Computed values

We ran DFT-r2SCAN on marcasite iron(II) disulfide in No. 58 and found that its average volume per atom is 13.5 Å³ per atom. Experimentally, FeS2 (Pnnm) has a volume of 13.61 Å³/atom (diffraction).